formula & symmetry & system & method & remark & result & measured \\
\hline
Mg3Mn9O16 & C2, No. 5 & - & PBE+U & - & a 8.260 Å; b 8.189 Å; c lattice constant 9.477 Å; lattice angle β of the conventional cell 90.10 deg & - \\
aluminium orthophosphate & I-4, No. 82 & - & DFT (r2SCAN) & - & volume 15.4 Å3/atom & volume = 12.94 Å³/atom (diffraction) \\
AgGaSn2O6 & R3, No. 146 & - & DFT (PBE) & doubtful & density of electronic states g(E) within roughly 0.2 eV on either side of the Fermi level 0.058 states/eV per atom & - \\
W3Ag & R-3m, No. 166 & - & DFT (PBEsol) & - & ΔEf 0.46 eV per atom & - \\
diantimony tritelluride & Immm, No. 71 & 2 GPa & PBE+D3(BJ) & - & volume 29.5 Å3/atom & Sb2Te3 (R-3m) at ambient pressure: volume = 31.24 Å³/atom (diffraction) \\
ordered InP0.25Sb0.75 & Pmm2, No. 25 & - & DFT-LDA & without LO-TO splitting & top zone-centre optical mode 300 cm^-1 & - \\
AlInC3N6 & R3c & on the lattice of InGaC3N6 & DFT (PBEsol) & - & average nearest-neighbor distance ⟨dNN⟩ 1.390 Å; ⟨dNN⟩ (Al site, 6-fold coordination) 2.032 Å & - \\
ZrGe2SiO8 & Imm2, No. 44 & - & DFT-LDA & - & ρ_calc 5.664 g/cc; average nearest-neighbor distance ⟨dNN⟩ 1.842 Å; a 6.179 Å; b 6.353 Å; c lattice constant 11.73 Å & - \\
YInGaN3 & I4mm, No. 107 & - & mBJ & - & effective mass of electrons 0.13 mₑ & - \\
ordered Si0.5Ge0.5 & P3m1, No. 156 & (11-20) plane strained biaxially by +3% & MACE-MPA-0 (machine-learned potential) & - & volume 22.7 Å3/atom & - \\
Al3P2As & P3m1, No. 156 & -1% strain applied along the [0001] axis & HSE06@PBE & - & theoretical Eg^dir 2.484 eV & - \\
In2GaSb3 & P3m1, No. 156 & - & PET-OMat-S (machine-learned potential) & - & elastic stiffness c44 16.49 GPa & - \\
silicon(IV) oxide & Cc, No. 9 & -3.6% uniaxial deformation along [010], cell otherwise fixed & DFT (r2SCAN) & - & elastic strain energy 4.933 meV atom⁻¹; σ_uniaxial (tensile > 0) -2.539 GPa & - \\
zinc-blende aluminium antimonide & - & (001) plane strained biaxially by +3% & DFT (PBE) & - & hole effective mass (harmonic mean over directions) 0.131 mₑ; elastic strain energy 12.76 meV atom⁻¹; mean in-plane stress σ∥ (positive = tensile) 2.155 GPa & unstrained AlSb (F-43m): hole mass = 0.4 m_e \\
BaPbZr2O6 & P4/mmm, No. 123 & - & DFT (PBE) & - & theoretical Eg^dir 3.496 eV & - \\
ordered In0.5Al0.5P & R3m, No. 160 & (0001) plane strained biaxially by +2% & DFT (PBE) & - & lattice strain perpendicular to the (0001) planes -1.025 % & - \\